Crystal & Symmetry & System & Functional & Remark & Result & experiment \\
\hline
InAl$_{2}$NAs$_{2}$ & #156 & -0.5% (0001) biaxial strain & r2SCANh & doubtful: the k-mesh, or the interpolation on it, may be too coarse & theoretical min. direct gap 0.217 eV & - \\
BaZnSn & #12 & - & HSE & - & V/N 29.3 Å³/atom & BaZnSn (P63/mmc): volume = 31.37 Å³/atom (diffraction) \\
InAl$_{5}$PAs$_{5}$ & #25 & under an applied pressure of 8 GPa & r²SCAN & - & V/N 21.3 Å³/atom & - \\
HfPtRuSb2Ti & #9 & - & GGA-PBEsol & - & V/N 19.8 Å³/atom & - \\
ZnS & P3m1 & +0.8% biaxial strain in the (0001) plane & HSE & - & theoretical VBM–CBM gap 3.36 eV & unstrained ZnS (zincblende, F-43m): band gap = 3.54 eV (300 K, direct) \\
ZnIn$_{2}$SnN$_{4}$ & #82 & - & revPBE0 & - & theoretical VBM–CBM gap 1.41 eV & - \\
AlB2-type CrB$_{2}$ & - & under +2.25% shear between [1$\bar{1}$00] and [11$\bar{2}$0] & r²SCAN & - & density of states N(E) averaged over approximately E$_{F}$ ± 0.2 eV 0.396 states/eV per atom; Fermi velocity averaged over the Fermi surface 3.215 10⁵ m/s; spin polarisation in the vicinity of the Fermi level 67.90 %; maximum atom-resolved spin moment 2.070 Bohr magnetons; elastic strain energy 2.994 meV atom⁻¹; shearing stress 5.342 GPa & unstrained CrB2 (hexagonal C32 (AlB2-type), P6/mmm): ordered moment = 0.5 μB (single crystal, for Cr, neutron scattering) \\
Cd4BeS4Se & R3m & - & SG4 & - & V/N 23.2 Å³/atom & - \\
Cd2Zn3S2Te3 & R3m & at 1.5 GPa & GGA-PBEsol & - & V/N 25.9 Å³/atom & - \\
LiSr$_{2}$AuO$_{4}$ & #123 & - & r2SCAN+D4 & - & reciprocal of the direction-averaged inverse hole effective mass 1.325 m_e & - \\
ordered Mo$_{0.25}$W$_{0.75}$ & #71 & -1% (010) biaxial strain & GGA-PBEsol & - & density of states N(E) averaged over approximately E$_{F}$ ± 0.2 eV 0.490 states/eV per atom; Fermi velocity averaged over the Fermi surface 7.411 10⁵ m/s; elastic strain energy 5.418 meV atom⁻¹; ⟨σ$_{∥}$⟩ (tension positive) -5.718 GPa & - \\
AlBiO3 & C2/m & +1% biaxial strain in the (001) plane & r²SCAN & - & V/N 12.3 Å³/atom & - \\
Ti$_{2}$GeN & #166 & - & HISS & - & compression modulus 190 GPa & - \\
SrSbNO2 & Ima2 & - & LDA & without LO-TO splitting & highest optical phonon frequency at Γ 823 1/cm & - \\
LiVTe2 & P63/mmc & -1% biaxial strain in the (0001) plane & PET-OMAD-S (machine-learned potential) & - & V/N 20.5 Å³/atom & - \\
HfNbN$_{2}$ & #59 & - & HSE & - & E$_{f}$ -1.42 eV/atom & - \\
CaAl$_{2}$TiO$_{6}$ & #148 & - & GGA-PBEsol & - & C$_{33}$ 185.5 GPa; C$_{44}$ 37.06 GPa; Voigt-Reuss-Hill Poisson ratio ν$_{VRH}$ 0.267; longitudinal sound speed in the polycrystalline material 8.112 km/s; transverse elastic wave velocity in the polycrystal 4.574 km/s; Debye characteristic temperature from elastic data 667.6 K & - \\
Hf$_{2}$Si & #194 & - & vdW-DF3-opt2 & - & density of states N(E) averaged over approximately E$_{F}$ ± 0.2 eV 0.458 states/eV per atom & - \\
Ti$_{3}$GaAl$_{2}$ & #65 & - & r2SCAN+SOC & - & E$_{f}$ -0.48 eV/atom & - \\
Y2Ir2Cu & Immm & on the lattice of Y2Ir2Ag & LAK & - & density of states N(E) averaged over approximately E$_{F}$ ± 0.2 eV 0.494 states/eV per atom & - \\
ScAl$_{2}$GaN$_{4}$ & #25 & - & GGA-PBEsol & without LO-TO splitting & highest optical phonon frequency at Γ 696 1/cm & - \\
W4Mo & Fmmm & +2.4% uniaxial strain along [010], other dimensions held & r²SCAN & - & nearest-neighbor distance averaged over all atoms 2.739 Å; minimum first-shell distance around Mo 2.738 Å; distance from Mo to its farthest first-shell neighbor 2.786 Å & - \\
rock-salt SrO & - & +1.2% (110) biaxial strain & GGA-PBEsol & without LO-TO splitting & highest optical phonon frequency at Γ 204 1/cm & unstrained SrO (Fm-3m): highest zone-centre phonon = 227 cm⁻¹ (infrared dielectric response) \\
W$_{2}$VSi$_{6}$ & #69 & - & GGA-PBEsol & - & lowest zone-center optical phonon frequency (negative if imaginary) 131.0 1/cm; electron-phonon mass enhancement parameter λ 0.190; conduction-electron mean free path at 300 K 11.68 nm & - \\
Hf2PdSi2 & Immm & at 3 GPa & r²SCAN & - & theoretical VBM–CBM gap 0.00 eV & - \\
α-MgCl$_{2}$ & #166 & - & PBEsol+D3 & without LO-TO splitting & highest optical phonon frequency at Γ 363 1/cm & - \\
Sn2Pb3Se2Te3 & R3m & -2.4% uniaxial strain along [1-100] & GGA-PBEsol & without LO-TO splitting & highest optical phonon frequency at Γ 144 1/cm & - \\
Sr$_{2}$OPo & #129 & under +3% shear between [001] and [110] & GGA-PBEsol & - & lowest zone-center optical phonon frequency (negative if imaginary) 38.91 1/cm; mean clamped-ion dielectric constant 6.086; long-wavelength index of refraction (isotropic average) 2.467 & - \\
CsYZnSe3 & Cmcm & on the lattice of CsYCdSe3 & r2SCAN50 & - & theoretical VBM–CBM gap 5.67 eV & unstrained CsYZnSe3 (orthorhombic, Cmcm): band gap = 2.29 eV (single crystal, (001) face) \\
rock-salt GaN & #225 & - & r²SCAN & - & G$_{VRH}$ 164.5 GPa; VRH Young's modulus 403.5 GPa; C$_{11}$ 375.6 GPa; C$_{12}$ 180.6 GPa; C$_{44}$ 233.6 GPa & GaN (P63mc): shear modulus = 123 GPa (isotropic average of measured elastic constants); GaN (hexagonal, P63mc): Young's modulus = 305 GPa (Voigt average of measured single-crystal stiffnesses) \\
MnFe2In & Fm-3m & - & v2-sregTM & - & density of states N(E) averaged over approximately E$_{F}$ ± 0.2 eV 0.871 states/eV per atom; Fermi velocity averaged over the Fermi surface 1.391 10⁵ m/s; spin polarisation in the vicinity of the Fermi level 91.82 %; maximum atom-resolved spin moment 2.909 Bohr magnetons & - \\
GaAl2NP2 & P3m1 & - & r²SCAN & - & effective mass of electrons 0.22 m_e & - \\